In the lab, Fe3Pt (Pm-3m) at ambient pressure shows a volume of 14.49 Å³/atom (diffraction).
Q: What does GGA-PBE give for L12 Fe3Pt (at 6 gigapascals)?
A: The cell volume per atom is 13 Å^3/atom.

Task: estimate the spline MEAM (force field) result for cubic W in Im-3m (ε_biax = +1% in the (001) plane).
Answer: E(ε) − E(0) 5.564 meV/atom and average of the two in-plane principal stresses (tension taken as positive) 5.396 GPa

Measurements on unstrained BiI (C2/m) find a volume of 39.78 Å³/atom (diffraction).
Task: estimate the optB88-vdW result for beta-BiI in C2/m (ε_biax = +1% in the (100) plane).
Answer: cell volume per atom 42 Å^3/atom

Task: estimate the r2SCAN meta-GGA result for tetragonal LiAgIn2Se4 (lithium silver indium selenide) in I-4 (remark: doubtful: it includes the strain energy of another functional's geometry).
Answer: formation energy per atom -0.8 eV per atom

Q: What does vdW-DF-C09 give for orthorhombic InOF in Fddd?
A: The lowest ω_opt(Γ) (< 0 if imaginary) is -93.55 cm-1.

Task: estimate the r2SCAN meta-GGA result for Co3Ni in P63/mmc.
Answer: magnetic moment per atom 1.5 μB per atom

Measurements on ZrAl3 (I4/mmm) find a Poisson's ratio of 0.19 (single crystal) and a Debye temperature of 575 K (from elastic constants, from measured room-temperature elastic constants).
Q: What does GGA-PBE give for cubic ZrAl3?
A: The C44 is 73.16 GPa, the ν_VRH is 0.237, the speed of sound (longitudinal, polycrystalline) is 6.791 km s⁻¹, the aggregate shear-wave velocity VS is 3.989 km s⁻¹ and the elastic-constant Debye temperature TD is 509.3 K.

Q: What does PET-OMAD-S (machine-learned potential) give for monoclinic ordered Sn1.5Ge0.5SiN4 in Pm (remark: without LO-TO splitting)?
A: The highest-frequency Γ mode without LO–TO splitting is 954 cm-1.

Q: What does GGA-PBEsol give for rhombohedral CoNiTi2O6 (cobalt nickel titanium oxide) in R3 ([0001] axis strained uniaxially by +1.5%)?
A: The magnetic moment per atom is 0.5 μB per atom.

In experiments on TaAl (phase not stated), the band gap is 0 eV (metallic, no gap).
Task: estimate the GGA-PBE result for monoclinic TaAl intermetallic in C2/m.
Answer: calculated band gap Eg 0.0 eV

Q: What does r2SCAN meta-GGA give for a two-dimensional crystal of WSeTe?
A: The average in-plane Young's modulus Y2D is 106.6 N/m.

Task: estimate the GGA-PBEsol result for SnSi4 in Cm (+2.4% biaxial strain in the (001) plane, other dimensions held).
Answer: E(ε) − E(0) 14.43 meV/atom and average of the two in-plane principal stresses (tension taken as positive) 4.083 GPa

Task: estimate the r2SCAN meta-GGA result for monoclinic CoNi3Si4 (cobalt nickel silicide) in Pm (ε_biax = +3% in the (100) plane).
Answer: calculated band gap Eg 0.0 eV

Task: estimate the GGA-PBEsol result for monoclinic PdP2 (palladium phosphide) in C2/c (lattice parameters set to NiP2 values) (remark: doubtful).
Answer: Voigt–Reuss–Hill shear modulus 61.40 GPa, E_VRH 168.5 GPa, ν_VRH 0.372, speed of sound (longitudinal, polycrystalline) 6.777 km s⁻¹, aggregate shear-wave velocity VS 3.059 km s⁻¹ and elastic-constant Debye temperature TD 424.1 K

Q: What does PET-OMAD-S+D3(BJ) (machine-learned potential) give for BaSrHf2O6 in Fm-3m?
A: The cell volume per atom is 14 Å^3/atom.

Q: What does GGA-PBEsol give for monoclinic ordered Mg0.2Zn0.8O in C2/m (-1.5% biaxial (001) strain at constant perpendicular cell length)?
A: The lowest ω_opt(Γ) (< 0 if imaginary) is 127.9 cm-1, the mean high-frequency relative permittivity is 4.814 and the mean long-wavelength refractive index is 2.194.

Q: What does GGA-PBE give for cubic ordered Al0.75Ga0.25As in P-43m (ε_biax = +3% in the (111) plane)?
A: The a-axis lattice constant is 5.833 angstrom, the calculated density is 3.772 g/cm³, the average nearest-neighbour interatomic distance is 2.490 angstrom, the smallest first-neighbour distance of gallium is 2.503 angstrom, the longest Ga bond length in the first coordination shell is 2.552 angstrom and the relative change in the (111) interplanar spacing is -1.371 %.

Task: estimate the SevenNet-l3i5+D3(BJ) (machine-learned potential) result for SiO2 in P6422 (-3.6% biaxial strain in the (11-20) plane, other dimensions held).
Answer: E(ε) − E(0) 35.85 meV/atom and average of the two in-plane principal stresses (tension taken as positive) -12.11 GPa

Q: What does SCAN give for orthorhombic ordered Hf0.5Zr0.5WO4 in C222 (remark: doubtful)?
A: The N(E) within ~0.4 eV of EF is 0.387 states/eV per atom.

Q: What does PET-OMAD-S (machine-learned potential) give for rhombohedral ZrSi5C6 in R3?
A: The bulk modulus is 193 GPa.

Q: What does GGA-PBE give for hexagonal Ba2Ag2PBi in P-6m2 (ε_biax = -1.5% in the (11-20) plane) (remark: doubtful)?
A: The N(E) within ~0.2 eV of EF is 0.070 states/eV per atom.

Experiment gives ZrO2 (baddeleyite, P21/c) a formation enthalpy of -258.2 kcal/mol, or -3.732 eV/atom.
Task: estimate the r2SCAN+rVV10 result for tetragonal ZrO2.
Answer: formation energy per atom -3.8 eV per atom

Task: estimate the r2SCAN+D3(BJ) result for rhombohedral BiSb3Se3Te3 in R3m (at 4.5 gigapascals).
Answer: cell volume per atom 28 Å^3/atom

Experiment gives AlTaO4 (C2/m) at ambient pressure a volume of 11.73 Å³/atom (diffraction).
Q: What does PET-OMat-S (machine-learned potential) give for tetragonal AlTaO4 (aluminum tantalum oxide) in P-4m2 (at 3 gigapascals)?
A: The cell volume per atom is 10 Å^3/atom.